DFT results

In the lab, unstrained CuSn (P63/mmc) shows a volume of 19.33 Å³/atom (diffraction). With LDA, we obtain for CuSn (space group P6/mmm) (+2.4% biaxial strain in the (0001) plane) a volume of 18.5 Å^3/atom.
When unstrained CsBiF6 (R-3) is measured, the volume is 18.78 Å³/atom (diffraction). With PET-OMat-S (machine-learned potential), we obtain for CsBiF6 (space group R-3) (+0.5% biaxial strain in the (0001) plane) a volume of 21.3 Å^3/atom.
With PBE, we obtain for Sc2InN3 (space group I4/mmm) a volume of 12.0 Å^3/atom.
With PBE, we obtain for CrSr3N3 (space group P6_3/m, No. 176) ([0001] axis strained uniaxially by +2%) a volume of 20.0 Å^3/atom.
In experiments on YN (Fm-3m), the volume is 14.50 Å³/atom (diffraction). Calculations on rocksalt YN (space group Fm-3m, No. 225) with PBEsol yield a volume of 14.3 Å^3/atom.
In the lab, ScLaO3 (Pnma) shows a volume of 13.31 Å³/atom (diffraction). With PBEsol, we obtain for ScLaO3 (space group P3m1, No. 156) a volume of 13.6 Å^3/atom.
Calculations on TiPbO2Se (space group P4/mmm, No. 123) with PET-MAD-S 1.6 (machine-learned potential) yield a volume of 16.4 Å^3/atom.
In the lab, Ru (P63/mmc) shows a volume of 13.55 Å³/atom (diffraction). With PBEsol, we obtain for Ru (space group Fm-3m) a volume of 13.4 Å^3/atom.
Calculations on SnCdAs2 (space group P-4m2, No. 115) with SevenNet-l3i5 (machine-learned potential) yield a volume of 29.6 Å^3/atom.
As measured, SiO2 (P6422) has a volume of 13.23 Å³/atom (diffraction). With Tersoff (force field), we obtain for beta-quartz SiO2 a volume of 14.3 Å^3/atom.
Calculations on CdMgGeSiO6 (space group R3, No. 146) (+1.5% isotropic strain within the (0001) plane) with PET-MAD-S 1.6 (machine-learned potential) yield a volume of 10.2 Å^3/atom.
When Zn (P63/mmc) is measured, the volume is 15.21 Å³/atom (diffraction). With LAK, we obtain for fcc Zn a volume of 15.3 Å^3/atom.